First-principles data

Calculations on a neutral missing O atom (VO) (next to 2 Al and 1 Sn) in Al2SnO5 in Cmcm (supercell of 48 atoms) with GGA-PBEsol yield a calculated max. energy gap near EF of 2.585 eV and a calculated energy separation between the highest filled and lowest empty states of 2.585 eV.

Calculations on Al6Ge5 in R-3c with HSE06 hybrid DFT yield a calculated max. energy gap near EF of 0.845 eV and a calculated energy separation between the highest filled and lowest empty states of 0.845 eV.

With SCAN+rVV10, we obtain for BaZrO3 in I4/mcm a calculated max. energy gap near EF of 3.712 eV and a calculated energy separation between the highest filled and lowest empty states of 3.712 eV. In experiments on BaZrO3 (cubic perovskite, Pm-3m), the band gap is 5.3 eV.

Calculations on Rb2CaZn2Se4 in C2/m with DSH yield a calculated max. energy gap near EF of 3.671 eV and a calculated energy separation between the highest filled and lowest empty states of 3.671 eV.

With r2SCAN meta-GGA, we obtain for a neutral native Na interstitial (Na_i) in Cs2NaFeBr6 in I4/mmm (supercell of 30 atoms) (remark: not the ground state) a calculated max. energy gap near EF of 1.045 eV and a calculated energy separation between the highest filled and lowest empty states of 0.000 eV.

With r2SCAN meta-GGA, we obtain for a neutral Al-on-In antisite (AlIn) (site 3 of 3) in In5AlP6 in Pmm2 (supercell of 24 atoms) a calculated max. energy gap near EF of 1.396 eV and a calculated energy separation between the highest filled and lowest empty states of 1.396 eV.

Calculations on a neutral missing Al atom (VAl) (site 1 of 5) in AlN in R3m (supercell of 70 atoms) with DD-RSH-CAM (remark: doubtful) yield a calculated max. energy gap near EF of 2.202 eV. Measurements on undoped AlN (P63mc) find a band gap of 6.0 eV (direct).

With r2SCAN meta-GGA, we obtain for Sn replacing Lu (SnLu) in monoclinic fergusonite LuNbO4 (1 in every 4 substituted) (remark: doubtful: a missing or small moment may come from starting with too little spin, or none) a calculated max. energy gap near EF of 2.514 eV and a calculated energy separation between the highest filled and lowest empty states of 0.000 eV.

With HSE06 hybrid DFT, we obtain for Te replacing Al (TeAl) in ScAlO3 perovskite (1 in every 8 substituted) a calculated max. energy gap near EF of 1.670 eV, a calculated energy separation between the highest filled and lowest empty states of 1.613 eV, a total spin magnetic moment of the cell of 1 μ_B and a highest spin magnetic moment among all atomic sites of 0.188 μ_B.

With TM, we obtain for a neutral missing Al atom (VAl) (site 3 of 3) in Ga3Al3P4As2 in P3m1 (supercell of 48 atoms) (remark: doubtful: the moment doesn't fit the electron count, so bands are partly filled on this k-mesh) a calculated max. energy gap near EF of 0.759 eV and a calculated energy separation between the highest filled and lowest empty states of 0.000 eV.

With HSE06 hybrid DFT, we obtain for a neutral F interstitial defect (F_i) in Sn2GeSiO8 in Imm2 (supercell of 36 atoms) a calculated max. energy gap near EF of 3.701 eV, a calculated energy separation between the highest filled and lowest empty states of 3.701 eV, a total spin magnetic moment of the cell of 1 μ_B and a highest spin magnetic moment among all atomic sites of 0.573 μ_B.

Calculations on a neutral Sb-on-P antisite (next to 4 In) in In4GaP3Sb2 in I-4m2 (30-atom cell) with HSE06 hybrid DFT yield a calculated max. energy gap near EF of 0.662 eV and a calculated energy separation between the highest filled and lowest empty states of 0.662 eV.

Calculations on a neutral missing In atom (VIn) in Ag2In2GeO6 in C2/m (supercell of 33 atoms) with DSH yield a calculated max. energy gap near EF of 1.082 eV, a total spin magnetic moment of the cell of 3 μ_B and a highest spin magnetic moment among all atomic sites of 0.749 μ_B.

With HSE06 hybrid DFT, we obtain for a neutral missing As atom (VAs) in GaAl2P2As in Cm (supercell of 36 atoms) a calculated max. energy gap near EF of 1.249 eV and a calculated energy separation between the highest filled and lowest empty states of 0.000 eV.

Calculations on a neutral missing Sr atom (VSr) in SrCuF4 in I4/mcm (supercell of 24 atoms) with MN15 (remark: doubtful: the run may have ended in a false, metastable or unconverged electronic or spin state) yield a calculated max. energy gap near EF of 3.154 eV, a calculated energy separation between the highest filled and lowest empty states of 0.000 eV and a highest spin magnetic moment among all atomic sites of 0.517 μ_B.

With DD-r2SCANH, we obtain for KNbO3 in Pm a calculated max. energy gap near EF of 4.084 eV and a calculated energy separation between the highest filled and lowest empty states of 4.084 eV.

With r2SCAN+D3(BJ)-ATM, we obtain for Cd replacing Zn (CdZn) in Cu2ZnSnO4 in C2/m (1 in every 4 substituted) a calculated max. energy gap near EF of 0.684 eV and a calculated energy separation between the highest filled and lowest empty states of 0.684 eV.

With HSE06 hybrid DFT, we obtain for Fe replacing Se (FeSe) (site 2 of 2) in beta-SeO2 in Pmc21 (1 in every 8 substituted) a calculated max. energy gap near EF of 2.312 eV, a calculated energy separation between the highest filled and lowest empty states of 2.312 eV, a total spin magnetic moment of the cell of 4 μ_B and a highest spin magnetic moment among all atomic sites of 3.335 μ_B.

Calculations on Au replacing Nb (AuNb) in fergusonite GdNbO4 (1 in every 4 substituted) with HSE06 hybrid DFT yield a calculated max. energy gap near EF of 3.091 eV, a calculated energy separation between the highest filled and lowest empty states of 3.091 eV, a total spin magnetic moment of the cell of 28 μ_B and a highest spin magnetic moment among all atomic sites of 6.934 μ_B. Experimentally, GdNbO4 (C2/c) has an optical gap of 4.93 eV (from a fit that allows for excitons, at an unstated temperature, by diffuse reflectance, on a powder).

Calculations on Tl substituting for Si (site 1 of 2) in B3Si in Imma (1 in 16) with evGW0@r2SCAN (remark: doubtful) yield a calculated max. energy gap near EF of 0.732 eV. Measurements on undoped B3Si (Imma) find a band gap of 2.0 eV (diffuse reflectance).

Calculations on Bi2Sb4STe8 in P1 with revM06 yield a calculated max. energy gap near EF of 1.752 eV and a calculated energy separation between the highest filled and lowest empty states of 1.752 eV.

Calculations on chalcopyrite AgInS2 in I-42d with HSE06 hybrid DFT yield a calculated max. energy gap near EF of 1.514 eV and a calculated energy separation between the highest filled and lowest empty states of 1.514 eV. Experiment gives it a band gap of 1.9 eV (chalcopyrite, direct, at unspecified low temperature, electroreflectance).

Calculations on Al replacing Zn (AlZn) (next to 3 S and 1 Te) in Zn4SSeTe2 in R3m (1 in every 16 substituted) with r2SCAN+D3(BJ) yield a calculated max. energy gap near EF of 0.777 eV and a calculated energy separation between the highest filled and lowest empty states of 0.000 eV.

With r2SCANh, we obtain for Cl substituting for S in Cu2ZnSiS2Se2 in C2 (25% Cl) a calculated max. energy gap near EF of 1.164 eV, a calculated energy separation between the highest filled and lowest empty states of 1.164 eV, a total spin magnetic moment of the cell of 1 μ_B and a highest spin magnetic moment among all atomic sites of 0.267 μ_B.